Calculated properties

Calculations on zirconium trisulfide (ZrS3) [P2_1/m, monoclinic] with rVV10 yield a volume of 21.4 Å³/atom.

Calculations on In2AuPd2 [P3m1, trigonal] with SG4 yield a calculated band gap of 0.00 eV.

Calculations on Rb2SeBr4 [I4/mmm, tetragonal] (-1% biaxial strain parallel to (110)) with DFT (r2SCAN) yield a lowest optical phonon at the zone centre (negative if imaginary) of 26.62 cm⁻¹, a mean electronic relative permittivity of 3.221 and a long-wavelength refractive index (mean over directions) of 1.795.

With DFT-PBEsol, we obtain for Cu3Pt2Y [Imm2, orthorhombic] a longitudinal speed of sound in a polycrystal of 4.394 km/s, a transverse speed of sound in a polycrystal of 2.207 km/s and an elastic Debye temperature of 295.9 K.

Calculations on Au2PdW3Hf6 [Cmmm, orthorhombic] with DFT-PBEsol yield a volume of 18.2 Å³/atom.

Calculations on Ga2InSb3 [Imm2, orthorhombic] with DFT-PBEsol yield a shear modulus (Hill average) of 26.33 GPa, a Young's modulus (Hill average) of 66.82 GPa, a Poisson's ratio (Hill average) of 0.269, a Vickers hardness (empirical estimate) of 3.976 GPa, a longitudinal speed of sound in a polycrystal of 3.848 km/s and a transverse speed of sound in a polycrystal of 2.164 km/s.

With mBEEF, we obtain for Zr2N [I4_1/amd, tetragonal] (+4.5% biaxial strain in (001), no Poisson relaxation) a density of states within about 0.2 eV of the Fermi level of 0.499 states/eV per atom, an energy relative to the unstrained cell of 75.16 meV/atom and a mean in-plane stress, positive in tension of 14.79 GPa.

Calculations on TiO3 [P6_322, hexagonal] (same cell size and shape as IrO3) with MN15-L yield a magnetic moment of 0.50 μB/atom.

With DFT-PBEsol, we obtain for AuWSe4 [P2/m, monoclinic] (same cell size and shape as CrAuSe4) a calculated band gap of 0.00 eV.

With HLE17, we obtain for GaInS2 [R3m, rhombohedral] an electron effective mass of 0.25 m_e.

Calculations on InAl3S6 [Cm, monoclinic] (+3% biaxial strain parallel to (001)) with DFT (r2SCAN) yield a lowest optical phonon at the zone centre (negative if imaginary) of 64.55 cm⁻¹, a mean electronic relative permittivity of 3.976 and a long-wavelength refractive index (mean over directions) of 1.994.

Calculations on W3Ta2N5 [P-6m2, hexagonal] with PET-OMat-S (machine-learned potential) yield a bulk modulus of 339 GPa.

With PET-OMAD-S (machine-learned potential), we obtain for Ag2NaCsSe2 [P-3m1, trigonal] a shear modulus (Hill average) of 16.78 GPa, a Young's modulus (Hill average) of 42.90 GPa, an elastic constant C11 of 82.12 GPa, an elastic constant C12 of 32.95 GPa, an elastic constant C13 of 19.57 GPa and an elastic constant C33 of 28.95 GPa.

Calculations on Al4InAs4Sb [I-4m2, tetragonal] with DFT-PBEsol yield a hole mass (harmonic mean over directions) of 0.175 m_e, a shear modulus (Hill average) of 33.87 GPa, a Young's modulus (Hill average) of 86.47 GPa, an elastic constant C11 of 117.2 GPa and an elastic constant C12 of 28.02 GPa.

Calculations on black orthorhombic cesium lead triiodide (-0.8% strain applied along the [100] axis) with hybrid DFT (HSE06) yield a volume of 47.4 Å³/atom. Experiment gives unstrained CsPbI3 (Pnma) a volume of 44.39 Å³/atom (293 K, diffraction).

Calculations on aluminium vanadate (AlVO4) [F-43m, cubic] (-1% biaxial strain parallel to (001)) with DFT-PBEsol yield an energy relative to the unstrained cell of 1.011 meV/atom and a mean in-plane stress, positive in tension of -0.708 GPa.

With AM05, we obtain for Hf4TeS [Amm2, orthorhombic] a calculated band gap of 0.00 eV.

With hybrid DFT (HSE06), we obtain for InPd7 [I4/mmm, tetragonal] (remark: without LO-TO splitting) a highest zone-center phonon of 205 cm-1.

Calculations on Zn2HfGe [P4/mmm, tetragonal] with DFT (LDA) yield a formation energy of -0.36 eV/atom.

With SevenNet-l3i5 (machine-learned potential), we obtain for Cu2SrBaSb2 [Imm2, orthorhombic] a transverse speed of sound in a polycrystal of 1.880 km/s and an elastic Debye temperature of 205.8 K.

Calculations on NaH2N [Pmmn, orthorhombic] with DFT-PBEsol yield a volume of 9.4 Å³/atom. Experiment gives NaH2N (Fddd) a volume of 11.79 Å³/atom (diffraction).

With DFT (r2SCAN), we obtain for Mg2Cd3S3Se2 [R3m, rhombohedral] a lowest optical phonon at the zone centre (negative if imaginary) of 29.37 cm⁻¹ and a lattice thermal conductivity across the c axis at 300 K of 9.890 W/(m K).

Calculations on TiZr4 [I4/m] with rev-vdW-DF2 (remark: doubtful: it includes the strain energy of another functional's geometry) yield a formation energy of 0.06 eV/atom.

With DFT-PBEsol, we obtain for strontium hexafluoroplumbate (SrPbF6) [R-3, rhombohedral] a formation energy of -2.69 eV/atom.

With PBEsol+DMFT, we obtain for InRh2Zn [Fm-3m, cubic] (same cell size and shape as FeRh2In) a largest lasting moment of a d shell in the paramagnet of 0.054 μB, a largest instantaneous moment of a d shell of 1.114 μB and a mass enhancement of the quasiparticles of 1.145.

With DFT (r2SCAN), we obtain for SnCd2K2Te4 [C2/m, monoclinic] a volume of 35.3 Å³/atom.

With TPSS, we obtain for NbZrN2 [P-6, hexagonal] (remark: doubtful: it includes the strain energy of another functional's geometry) a formation energy of -1.32 eV/atom.

Calculations on PtSnS2Se2 [P-3m1, trigonal] (-1% biaxial strain parallel to (0001)) with r2SCAN+D3(BJ) yield a lattice constant a of 3.650 Å, a lattice constant c of 11.62 Å, a density of 6.639 g/cm³, a mean distance to the nearest neighbour of 2.533 Å, a shortest distance from Pt to its first shell of neighbours of 2.497 Å and a longest distance from Pt to its first shell of neighbours of 2.497 Å.

With hybrid DFT (HSE06), we obtain for dipotassium tellurate (K2TeO4) [I-42m, tetragonal] a calculated smallest direct gap of 4.936 eV.

Calculations on ScTaMo4 [F-43m] with DFT (r2SCAN) yield a formation energy of -0.02 eV/atom.

With PET-OMat-S (machine-learned potential), we obtain for Ge9Si [R3m] a shear modulus (Hill average) of 44.24 GPa, a Young's modulus (Hill average) of 105.7 GPa, an elastic constant C11 of 123.3 GPa, an elastic constant C12 of 28.98 GPa, an elastic constant C13 of 21.04 GPa and an elastic constant C33 of 131.2 GPa.

With DFT (r2SCAN), we obtain for PtLaSbO6 [P312, trigonal] (+0.8% biaxial strain parallel to (0001)) (remark: without LO-TO splitting) a highest zone-center phonon of 674 cm-1.